Computed values

1. ordered InAs0.75P0.25 (P-43m), +2.4% biaxial strain in the (001) plane: r2SCAN meta-GGA (remark: doubtful: differences from other cells or methods may come from unequal k-meshes, smearings or other settings; without LO-TO splitting) ω_max(Γ) 289 cm^-1
2. indium(III) arsenide (F-43m), at 3 GPa: MS2 (remark: doubtful: the gap is so narrow that the bands may be inverted) electron effective mass m* 0.02 m₀ [measured: InAs (F-43m) at ambient pressure: electron mass 0.023 m_e (bulk)]
3. B4 magnesia, at 1.5 GPa: PBEsol+D3 mean atomic volume 11.0 Å³/atom [measured: MgO (Fm-3m) at ambient pressure: volume 9.31 Å³/atom (296 K, diffraction)]
4. SnGeSe4 (P2/m), +3% biaxial strain in the (100) plane: PBE+D3(BJ) mean atomic volume 23.8 Å³/atom
5. ordered Ge0.75Si0.25 (P-4m2): r2SCAN meta-GGA calculated lowest direct bandgap 0.916 eV
6. AlTlPAs (R3m), on the lattice of InAlPAs: DFT-LDA mean nearest-neighbour (NN) spacing 2.439 angstrom, mean distance d_avg of the 4 nearest atoms from the Tl site 2.558 angstrom
7. Cu3AsSe4 (I-42m), +1.5% uniaxial strain along [001]: DFT (PBEsol) D(E) averaged from about 0.2 eV below to about 0.2 eV above EF 0.334 states/eV per atom, ΔE vs. the undeformed cell 0.617 meV/atom, applied uniaxial stress (σ > 0 for tension) 0.636 GPa
8. ZrCu (Cm): DFT (PBEsol) minimum distance from Cu to any other atom 2.515 angstrom
9. Ta2O5 (Cmmm), +4.5% uniaxial strain along [100]: DFT (PBEsol) unit-cell edge length a 4.018 angstrom, lattice parameter b 12.74 angstrom, c-axis length 3.859 angstrom, mass density 7.429 g/cc, mean nearest-neighbour (NN) spacing 1.954 angstrom, minimum distance from O to its nearest neighbors 1.905 angstrom [measured: unstrained Ta2O5 (phase not stated): density 8.24 g/cm³]
10. VZrS4 (P-3m1): HSE06 hybrid DFT calculated energy band gap 0.00 eV
11. C15 Laves phase Pd2Ba (Fd-3m): DFT (PBEsol) lowest q = 0 optical phonon frequency ν_opt (minus sign if imaginary) 81.40 cm^-1
12. V2PtP2Br2 (C2/m), -2% uniaxial strain along [100]: DFT (PBE) mean atomic volume 19.0 Å³/atom
13. scandium monogermanide (Fm-3m): DFT (PBE) D(E) averaged from about 0.2 eV below to about 0.2 eV above EF 0.887 states/eV per atom, avg. Fermi velocity vF 5.146 10⁵ m/s
14. Zn10SSe8Te (Cm), -2% biaxial strain in the (001) plane: DFT (PBEsol) ΔE vs. the undeformed cell 7.198 meV/atom, average in-plane stress (σxx + σyy)/2 (tensile > 0) -2.454 GPa
15. Pd2Pt2GeSi3 (Pm): DFT (PBEsol) D(E) averaged from about 0.2 eV below to about 0.2 eV above EF 0.245 states/eV per atom
16. Pb2FeTaO6 (Fm-3m), spins alternating (111) planes: DFT (PBEsol) mean atomic volume 12.7 Å³/atom